formula; symmetry; system; functional; volume [Å³ per atom]; observed
TiTa3Co8 intermetallic; P3m1, no. 156; +1.5% uniaxial strain along [0001]; PBEsol; 12.2; -
MnB4 (manganese boride); Immm, no. 71; spins alternating (001) planes; LDA; 7.0; MnB4 (C2/m): volume 7.33 Å³/atom (diffraction)